Calculated properties

r2SCAN predicts that Al2MnNi (Pmma) has a cell volume per atom of 12.8 Å³ per atom. r2SCAN predicts that Cs4PrDy2BiSeS7 (Cm) has a cell volume per atom of 30.6 Å³ per atom. HSEsol predicts that CuIPb4Se4 (P3m1) has a cell volume per atom of 28.1 Å³ per atom. r2SCAN predicts that GaGeNi2 (Pmm2) (non-spin-polarized) has a cell volume per atom of 13.9 Å³ per atom. rev-vdW-DF2 gives AlSSi8 (P-3m1) a cell volume per atom of 20.7 Å³ per atom. r2SCAN+U gives F4O2TaW (I4/m) a cell volume per atom of 15.8 Å³ per atom. r2SCAN predicts that CaCeLa2N4 (C2/m) has a cell volume per atom of 17.2 Å³ per atom. r2SCAN+rVV10 gives Li2AgSb (F-43m) a cell volume per atom of 17.8 Å³ per atom. As measured, it has a volume of 17.83 Å³/atom (diffraction). r2SCAN gives Al2C7N2Si7 (Cmc2_1) a cell volume per atom of 10.4 Å³ per atom. r2SCAN+rVV10 gives OZn (Pnma) a cell volume per atom of 11.9 Å³ per atom. In the lab, OZn (P63mc) shows a volume of 11.80 Å³/atom (diffraction). HSE06+D3 gives As8CdIn4Sn2Zn (P-42m) a cell volume per atom of 26.5 Å³ per atom. r2SCAN gives LiCa2In (Fm-3m) a cell volume per atom of 28.7 Å³ per atom. r2SCAN+rVV10 gives alpha-NaO3V (C2/c) a cell volume per atom of 13.4 Å³ per atom. In the lab, NaO3V (Cc) shows a volume of 13.74 Å³/atom (diffraction). r2SCAN predicts that O6RuWY (Pna2_1) has a cell volume per atom of 11.8 Å³ per atom. PBEsol gives MgNb2N3 (P63/mcm) a cell volume per atom of 10.2 Å³ per atom. r2SCAN predicts that BaB3C12N3H (P-6) has a cell volume per atom of 9.9 Å³ per atom.